First-principles data

We ran DFT (PBEsol) on AlInN2 (R-3m) and found that its cell volume per atom is 10.4 Å^3/atom.
When zinc blende indium phosphide (-0.75% strain applied along the [001] axis) is calculated with DFT (PBEsol), the cell volume per atom is 25.3 Å^3/atom. In experiments on unstrained InP (F-43m), the volume is 25.27 Å³/atom (diffraction).
When MoAg (P4/nmm) is calculated with DFT (r2SCAN), the cell volume per atom is 16.7 Å^3/atom.
We ran PET-OMAD-S (machine-learned potential) on ordered CdTe0.25Se0.75 (P-43m) and found that its cell volume per atom is 29.6 Å^3/atom.
We ran PET-OMAD-S (machine-learned potential) on TaMo2 (I4/mmm) and found that its cell volume per atom is 16.0 Å^3/atom.
When rutile ruthenium dioxide (-1% strain applied along the [001] axis) is calculated with DFT (r2SCAN), the cell volume per atom is 10.4 Å^3/atom. In experiments on unstrained RuO2 (P42/mnm), the volume is 10.45 Å³/atom (diffraction).
We ran vdW-DF-cx on NiHfSi (F-43m) and found that its cell volume per atom is 15.9 Å^3/atom.
We ran DFT (PBE) on TiTaCN (P4/mmm) and found that its cell volume per atom is 10.5 Å^3/atom.
We ran MACE-MPA-0 (machine-learned potential) on Rh3Pd (Pm-3m) and found that its cell volume per atom is 14.4 Å^3/atom.
We ran DFT (LDA) on lithium niobite (LiNbO2) (P6_3/mmc) (biaxial ε_∥ = -0.75%, (0001) plane) and found that its cell volume per atom is 9.0 Å^3/atom. In experiments on unstrained LiNbO2 (P63/mmc), the volume is 9.66 Å³/atom (diffraction).
When fcc calcium (Fm-3m) is calculated with DFT (PBEsol), the cell volume per atom is 40.6 Å^3/atom. In the lab, it shows a volume of 43.34 Å³/atom (diffraction).
We ran DFT (PBEsol) on alpha-Ti (P63/mmc) and found that its cell volume per atom is 16.6 Å^3/atom. Experiment gives it a volume of 17.64 Å³/atom (diffraction).
We ran DFT (LDA) on sodium telluride (Na2Te) (Fm-3m) (P = 6 GPa) and found that its cell volume per atom is 25.3 Å^3/atom. In the lab, Na2Te (Fm-3m) at ambient pressure shows a volume of 32.42 Å³/atom (diffraction).
We ran DFT (PBE) on NiRuSi4 (P4/mmm) and found that its cell volume per atom is 14.3 Å^3/atom.
When ordered Ga0.5Al0.5Sb (P-4m2) is calculated with rSCAN, the cell volume per atom is 29.2 Å^3/atom.
When Mo2ZrTiN4 (P4mm) is calculated with DFT (PBEsol), the cell volume per atom is 10.2 Å^3/atom.
When Si2P2O (Cmc2_1) is calculated with DFT (PBEsol), the cell volume per atom is 18.0 Å^3/atom.
When zinc blende lithium bromide is calculated with MACE-MPA-0 (machine-learned potential), the cell volume per atom is 26.2 Å^3/atom. Experiment gives LiBr (Fm-3m) a volume of 20.81 Å³/atom (diffraction).
When C54 titanium disilicide (P = 8 GPa) is calculated with PET-OMAD-S (machine-learned potential), the cell volume per atom is 13.1 Å^3/atom. As measured, TiSi2 (Fddd) at ambient pressure has a volume of 14.14 Å³/atom (diffraction).
When NaNSiO (R3m) is calculated with DFT (PBEsol), the cell volume per atom is 16.0 Å^3/atom.
We ran DFT (PBE) on cadmium selenide (CdSe) (Cmc2_1) and found that its cell volume per atom is 30.1 Å^3/atom. Experimentally, CdSe (P63mc) has a volume of 28.05 Å³/atom (diffraction).
We ran DFT (PBE) on NiSi3P4 (I-42m) (biaxial ε_∥ = +2%, (001) plane) and found that its cell volume per atom is 18.1 Å^3/atom. Experimentally, unstrained NiSi3P4 (I-42m) has a volume of 17.22 Å³/atom (diffraction).
When Ir2AgTi (P4/mmm) is calculated with DFT (LDA), the cell volume per atom is 14.4 Å^3/atom.
When AlB2-type YB2 (P6/mmm) (+1.5% biaxial strain in the (10-10) plane) is calculated with PET-MAD-S 1.6 (machine-learned potential), the cell volume per atom is 12.6 Å^3/atom. Experiment gives unstrained YB2 (P6/mmm) a volume of 11.98 Å³/atom (diffraction).
When delta-AuSn (P63/mmc) (at 2 GPa) is calculated with PBEsol+D3(BJ), the cell volume per atom is 21.3 Å^3/atom. In the lab, AuSn (P63/mmc) at ambient pressure shows a volume of 22.35 Å³/atom (diffraction).
When GaPbSiH (P3m1) is calculated with DFT (r2SCAN) (remark: doubtful: it relaxed to a cell whose proportions differ from the given one's by over 8%), the cell volume per atom is 19.1 Å^3/atom.
We ran DFT (LDA) on B2 ZnLu (Pm-3m) and found that its cell volume per atom is 19.3 Å^3/atom. Experimentally, it has a volume of 21.27 Å³/atom (diffraction).
We ran DFT (PBEsol) on half-Heusler HfPtGe (F-43m) (+0.8% uniaxial strain along [001]) and found that its cell volume per atom is 19.1 Å^3/atom.
When AlInMgO4 (R3m) is calculated with DFT (PBEsol), the cell volume per atom is 11.2 Å^3/atom.
When hcp magnesium is calculated with DFT (PBEsol), the cell volume per atom is 22.5 Å^3/atom. When it is measured, the volume is 23.24 Å³/atom (diffraction).
When Cu (Fm-3m) is calculated with DFT (PBE), the cell volume per atom is 12.0 Å^3/atom. In the lab, Cu (Fm-3m) shows a volume of 11.49 Å³/atom (180 K, diffraction).
When kotulskite (PdTe) (P63/mmc) is calculated with DFT (r2SCAN), the cell volume per atom is 21.8 Å^3/atom. Experiment gives it a volume of 21.17 Å³/atom (diffraction).